Benchmark for La2Rh3Ge5 (Ibam)

Band gap. Calculations give 0.00 eV with r²SCAN. Measurements give 0 eV (a metal, no gap).